First-principles data

Compound & Space group & Case & Theory & Remark & Cell volume per atom [Å^3/atom] & measured \\
\hline
RuAl$_2$ & I4/mmm & under biaxial strain of +1% in the (001) plane & PBEsol & - & 13.9 & - \\
Pb$_2$ZrGeN$_4$ & Cm & under 20 GPa pressure & PBEsol & - & 13.7 & - \\
Sn$_9$Ge$_3$O$_{16}$ & C222 & - & r2SCAN & - & 15.2 & - \\
Pt & - & - & r2SCAN & - & 15.3 & volume = 15.09 Å³/atom (diffraction) \\
CaCu5-type LaNi5 & P6/mmm & at 16 GPa & vdW-DF & doubtful & 13.6 & LaNi5 (P6/mmm) at ambient pressure: volume = 14.42 Å³/atom (diffraction) \\
HfTi$_3$VN$_5$ & Cm & under biaxial strain of +1% in the (100) plane & PBE & - & 10.1 & - \\
CoCu$_2$Al$_2$ & R3m & under biaxial strain of +1% in the (0001) plane & PET-OMat-S (machine-learned potential) & - & 13.2 & - \\
TaRuCoAl & P4mm & - & r2SCAN & - & 13.8 & - \\